{"compound": "Au2Ag2Ga", "space_group": "P4/mbm", "system": "-1% uniaxial strain along [110]", "method": "r²SCAN+rVV10", "calculated band gap [eV]": 0.00}
{"compound": "KCN", "space_group": "Cc, no. 9", "system": "at 1.5 GPa", "method": "DD-PBE0", "calculated band gap [eV]": 9.55}
{"compound": "FeCo3Mn4", "space_group": "P4/mmm, no. 123", "method": "DFT (r2SCAN)", "remark": "doubtful", "calculated band gap [eV]": 0.00}
{"compound": "Pu3Ge", "space_group": "P4mm, no. 99", "method": "HSE12s", "calculated band gap [eV]": 0.00}
{"compound": "Sb4S3Se2Te", "space_group": "P3m1", "system": "+1.5% uniaxial strain along [1-100], other dimensions held", "method": "BEEF-vdW", "calculated band gap [eV]": 0.42}
{"compound": "Cu3NbV2", "space_group": "P4/mmm, no. 123", "method": "HSEsol", "calculated band gap [eV]": 0.00}
{"compound": "Cu2PdSi", "space_group": "I4/mmm, no. 139", "method": "DFT-PBEsol", "calculated band gap [eV]": 0.00}
{"compound": "SnTe3", "space_group": "P4/nmm, no. 129", "method": "OFR2", "calculated band gap [eV]": 0.00}
{"compound": "SnCdCu2Te4", "space_group": "I-42m, no. 121", "system": "+2.4% biaxial strain in the (110) plane", "method": "BEEF-vdW", "calculated band gap [eV]": 0.00}
{"compound": "CaBi2S4", "space_group": "I422", "method": "hybrid DFT (HSE06)", "calculated band gap [eV]": 0.95}
{"compound": "In3Rh4Sc", "space_group": "R-3m, no. 166", "method": "HSEsol", "calculated band gap [eV]": 0.00}
{"compound": "Ni3MnTe2Se2", "space_group": "Cmm2, no. 35", "method": "DFT-PBEsol", "calculated band gap [eV]": 0.00}
{"compound": "ordered Mg0.8Zn0.2S", "space_group": "R3m, no. 160", "method": "sX-LDA", "calculated band gap [eV]": 3.50}
{"compound": "SnCdCu2S2Se2", "space_group": "P1, no. 1", "method": "PBE0", "calculated band gap [eV]": 1.59}
{"compound": "Mg3Lu4Al", "space_group": "P4/mmm", "method": "hybrid DFT (HSE06)", "calculated band gap [eV]": 0.00}
{"compound": "AuLa", "space_group": "Pm-3m, no. 221", "method": "WC", "calculated band gap [eV]": 0.00}
{"compound": "HfTiMo2O10", "space_group": "P-1", "system": "+2.4% uniaxial strain along [001]", "method": "DFT (r2SCAN)", "calculated band gap [eV]": 2.60}
{"compound": "Pd6OsZn", "space_group": "P4/mmm, no. 123", "method": "hybrid DFT (HSE06)", "calculated band gap [eV]": 0.00}
{"compound": "AgPd5", "space_group": "C2/m, no. 12", "system": "+2% biaxial strain in the (001) plane, other dimensions held", "method": "hybrid DFT (HSE06)", "calculated band gap [eV]": 0.00}
{"compound": "Zn4Be3S5Se2", "space_group": "R3m, no. 160", "system": "+2.25% shear strain between [1-100] and [0001]", "method": "hybrid DFT (HSE06)", "calculated band gap [eV]": 3.79}
{"compound": "CS2", "space_group": "Cmce, no. 64", "method": "HSE06+D3", "calculated band gap [eV]": 4.25}
{"compound": "K2LiScBr6", "space_group": "P4/mbm", "method": "hybrid DFT (HSE06)", "calculated band gap [eV]": 2.45}
{"compound": "C8H7BrO2", "space_group": "P-1, no. 2", "system": "at 2 GPa", "method": "HSE06+D3(BJ)", "calculated band gap [eV]": 3.23}
{"compound": "NiAs-type MgTe", "space_group": "P6_3/mmc, no. 194", "system": "+1% uniaxial strain along [11-20]", "method": "DFT-PBEsol", "calculated band gap [eV]": 0.80, "expt.": "unstrained MgTe (phase not stated): band gap 3.5 eV (approximate)"}
{"compound": "Zn5CdSe4Te2", "space_group": "P31m, no. 157", "system": "on the lattice of MgZn5Se4Te2", "method": "hybrid DFT (HSE06)", "calculated band gap [eV]": 1.93}
{"compound": "stannite ZnCu2SiS4", "method": "evGW0@r²SCAN", "calculated band gap [eV]": 2.22, "expt.": "ZnCu2SiS4 (α, orthorhombic): band gap 3.04 eV"}
{"compound": "ordered PbSe0.5S0.5", "space_group": "P4/mmm, no. 123", "method": "hybrid DFT (HSE06)", "calculated band gap [eV]": 0.69, "expt.": "PbSe0.5S0.5 (alloy, Fm-3m): band gap 0.33 eV (300 K)"}
{"compound": "TiSe2", "space_group": "P4_2/mnm, no. 136", "method": "TASK", "calculated band gap [eV]": 0.00, "expt.": "TiSe2 (1T, normal state (1x1x1), P-3m1): band gap 0.07 eV (300 K, earlier equilibrium experiments)"}
{"compound": "WSSe", "space_group": "P3m1", "system": "+1.5% biaxial strain in the (0001) plane, other dimensions held", "method": "HSE06+D3", "calculated band gap [eV]": 0.82, "expt.": "WSSe (R3m): optical gap 1.84 eV (film, 1 layer, photoluminescence band centre)"}
{"compound": "BaGe5", "space_group": "P6/mmm", "method": "hybrid DFT (HSE06)", "calculated band gap [eV]": 0.00}
{"compound": "Ruddlesden-Popper SnBa2O4", "system": "+4.5% shear strain between [110] and [001]", "method": "DSH", "remark": "doubtful: differences from other cells or methods may come from unequal k-meshes, smearings or other settings", "calculated band gap [eV]": 5.63}
{"compound": "Cu2ZnCdGa2S6", "space_group": "P1", "system": "+2.4% biaxial strain in the (001) plane", "method": "DFT (r2SCAN)", "calculated band gap [eV]": 0.69}